Simulation summary

When NaInO2 (R-3m) is calculated with DFT (PBEsol), the polycrystalline shear modulus in the Voigt-Reuss-Hill approximation is 58.72 GPa, the Hill-averaged Young's modulus is 147.3 GPa, the elastic stiffness constant C11 is 223.0 GPa, the elastic stiffness constant C12 is 76.15 GPa and the elastic stiffness constant C13 is 45.11 GPa.
When PtSnO2 (R-3m) is calculated with PET-OMat-S (machine-learned potential), the polycrystalline shear modulus in the Voigt-Reuss-Hill approximation is 20.43 GPa, the Hill-averaged Young's modulus is 57.73 GPa, the elastic stiffness constant C11 is 113.3 GPa, the elastic stiffness constant C12 is 82.93 GPa, the elastic stiffness constant C13 is 113.0 GPa and the elastic stiffness constant C33 is 278.2 GPa.
When Ga2PSb (I-42d) is calculated with PET-OMAD-S (machine-learned potential), the polycrystalline shear modulus in the Voigt-Reuss-Hill approximation is 37.13 GPa, the Hill-averaged Young's modulus is 93.16 GPa, the elastic stiffness constant C11 is 97.36 GPa, the elastic stiffness constant C12 is 44.77 GPa, the elastic stiffness constant C13 is 47.41 GPa and the elastic stiffness constant C33 is 95.27 GPa.
When TiTaVC2 (R3m) is calculated with PET-OMat-S (machine-learned potential) (remark: doubtful: the cell is unstable against strain in DFT), the polycrystalline shear modulus in the Voigt-Reuss-Hill approximation is 107.5 GPa, the Hill-averaged Young's modulus is 273.6 GPa, the elastic stiffness constant C11 is 396.9 GPa, the elastic stiffness constant C12 is 91.70 GPa, the elastic stiffness constant C13 is 109.3 GPa and the elastic stiffness constant C33 is 385.5 GPa.
When ZnIn2 (Fm-3m) is calculated with PET-OMat-S (machine-learned potential), the polycrystalline shear modulus in the Voigt-Reuss-Hill approximation is 6.10 GPa, the Hill-averaged Young's modulus is 17.34 GPa, the elastic stiffness constant C11 is 47.51 GPa, the elastic stiffness constant C12 is 31.04 GPa, the elastic stiffness constant C44 is 4.99 GPa and the Poisson's ratio (Voigt–Reuss–Hill average) is 0.421.
We ran DFT (PBEsol) on ScInN2 (P3m1) and found that its polycrystalline shear modulus in the Voigt-Reuss-Hill approximation is 47.09 GPa, its Hill-averaged Young's modulus is 127.0 GPa, its elastic stiffness constant C11 is 225.8 GPa, its elastic stiffness constant C12 is 125.0 GPa and its elastic stiffness constant C13 is 107.1 GPa.
As measured, CdTe (F-43m) at ambient pressure has a shear modulus of 13.9 GPa (polycrystal) and a C44 of 20 GPa (single crystal). As measured, CdTe (zinc blende, F-43m) at ambient pressure has a C11 of 53.3 GPa. As measured, CdTe (zincblende, F-43m) at ambient pressure has a Young's modulus of 37 GPa and a C12 of 37 GPa. We ran DFT (PBEsol) on cadmium(II) telluride (CdTe) (at 1.5 GPa) and found that its polycrystalline shear modulus in the Voigt-Reuss-Hill approximation is 13.42 GPa, its Hill-averaged Young's modulus is 36.86 GPa, its elastic stiffness constant C11 is 58.92 GPa, its elastic stiffness constant C12 is 43.16 GPa and its elastic stiffness constant C44 is 19.18 GPa.
When NaInSe2 (R-3m) (-2.4% biaxial strain in the (0001) plane) is calculated with DFT (PBEsol), the polycrystalline shear modulus in the Voigt-Reuss-Hill approximation is 27.88 GPa, the Hill-averaged Young's modulus is 70.40 GPa, the elastic stiffness constant C11 is 103.9 GPa, the elastic stiffness constant C12 is 35.83 GPa and the elastic stiffness constant C13 is 26.09 GPa.
We ran PET-OMat-S (machine-learned potential) on HfTiGe2 (P4/mmm) and found that its polycrystalline shear modulus in the Voigt-Reuss-Hill approximation is 35.31 GPa, its Hill-averaged Young's modulus is 95.85 GPa, its elastic stiffness constant C11 is 162.2 GPa, its elastic stiffness constant C12 is 132.9 GPa, its elastic stiffness constant C13 is 41.17 GPa and its elastic stiffness constant C33 is 252.0 GPa.
We ran PET-OMAD-S (machine-learned potential) on AuCu2 (Fd-3m) and found that its polycrystalline shear modulus in the Voigt-Reuss-Hill approximation is 42.64 GPa, its Hill-averaged Young's modulus is 117.5 GPa, its elastic stiffness constant C11 is 199.8 GPa, its elastic stiffness constant C12 is 140.1 GPa, its elastic stiffness constant C44 is 54.17 GPa and its Poisson's ratio (Voigt–Reuss–Hill average) is 0.378.
When ScAg2Ga (Fm-3m) is calculated with PET-OMAD-S (machine-learned potential), the polycrystalline shear modulus in the Voigt-Reuss-Hill approximation is 16.24 GPa, the Hill-averaged Young's modulus is 46.09 GPa, the elastic stiffness constant C11 is 97.13 GPa, the elastic stiffness constant C12 is 93.85 GPa, the elastic stiffness constant C44 is 46.55 GPa and the Poisson's ratio (Voigt–Reuss–Hill average) is 0.419.
Measurements on PbTe (Fm-3m) find a shear modulus of 22 GPa (cubic, 293 K, polycrystal average from single-crystal data), a Young's modulus of 56 GPa (cubic, polycrystal, 293 K, isotropic average from single-crystal data), a C11 of 107.95 GPa (altaite, 298 K), a C12 of 7.64 GPa (single crystal, 303.2 K) and a C44 of 13.43 GPa (altaite, 298 K). We ran DFT (PBEsol) on rock-salt PbTe (Fm-3m) and found that its polycrystalline shear modulus in the Voigt-Reuss-Hill approximation is 27.12 GPa, its Hill-averaged Young's modulus is 67.76 GPa, its elastic stiffness constant C11 is 125.6 GPa, its elastic stiffness constant C12 is 4.71 GPa, its elastic stiffness constant C44 is 14.79 GPa and its highest Γ-point phonon frequency of the simulation cell is 81.36 1/cm.
We ran SevenNet-0 (machine-learned potential) on Co2P (Fm-3m) and found that its polycrystalline shear modulus in the Voigt-Reuss-Hill approximation is 55.86 GPa, its Hill-averaged Young's modulus is 153.4 GPa, its elastic stiffness constant C11 is 281.1 GPa, its elastic stiffness constant C12 is 162.8 GPa, its elastic stiffness constant C44 is 53.77 GPa and its Poisson's ratio (Voigt–Reuss–Hill average) is 0.373.
Experiment gives Re (P63/mmc) at ambient pressure a C11 of 616 GPa (single crystal) and a C13 of 206 GPa (single crystal, 298 K). Experiment gives Re (hcp, P63/mmc) at ambient pressure a Young's modulus of 466 GPa. Experiment gives Re (hexagonal, P63/mmc) at ambient pressure a shear modulus of 178 GPa, a C12 of 277 GPa (single crystal, 293 K, ultrasonic) and a C33 of 683.5 GPa (single crystal, 298 K). We ran PET-OMAD-S (machine-learned potential) on hcp rhenium (at 2 GPa) and found that its polycrystalline shear modulus in the Voigt-Reuss-Hill approximation is 134.2 GPa, its Hill-averaged Young's modulus is 355.2 GPa, its elastic stiffness constant C11 is 515.7 GPa, its elastic stiffness constant C12 is 253.1 GPa, its elastic stiffness constant C13 is 242.0 GPa and its elastic stiffness constant C33 is 515.1 GPa.
When OsO2 (P42/mnm) is calculated with PET-OMAD-S (machine-learned potential), the polycrystalline shear modulus in the Voigt-Reuss-Hill approximation is 83.01 GPa, the Hill-averaged Young's modulus is 227.3 GPa, the elastic stiffness constant C11 is 307.9 GPa, the elastic stiffness constant C12 is 280.5 GPa, the elastic stiffness constant C13 is 217.7 GPa and the elastic stiffness constant C33 is 618.8 GPa.
In the lab, Mo (Im-3m) at ambient pressure shows a C11 of 455 GPa (single crystal). In the lab, Mo (bcc, Im-3m) at ambient pressure shows a shear modulus of 122 GPa, a Young's modulus of 343 GPa, a C12 of 173 GPa, a C44 of 109.2 GPa (298 K) and a Poisson's ratio of 0.31 (298 K). When molybdenum (Mo) (at 2.5 GPa) is calculated with PET-OMAD-S (machine-learned potential), the polycrystalline shear modulus in the Voigt-Reuss-Hill approximation is 94.91 GPa, the Hill-averaged Young's modulus is 254.7 GPa, the elastic stiffness constant C11 is 437.9 GPa, the elastic stiffness constant C12 is 183.6 GPa, the elastic stiffness constant C44 is 77.92 GPa and the Poisson's ratio (Voigt–Reuss–Hill average) is 0.342.